## C3GeSi6 (R3m)
PBEsol results
remark: without LO-TO splitting
highest optical phonon frequency at Γ: 769 cm⁻¹

## NiWO4 (P2/c), -3% biaxial strain in the (100) plane
SevenNet-l3i5 (machine-learned potential) results
remark: not the ground state; without LO-TO splitting
highest optical phonon frequency at Γ: 853 cm⁻¹
measured: unstrained NiWO4 (wolframite, monoclinic, P2/c): highest zone-centre phonon = 891 cm⁻¹ (powder, Raman)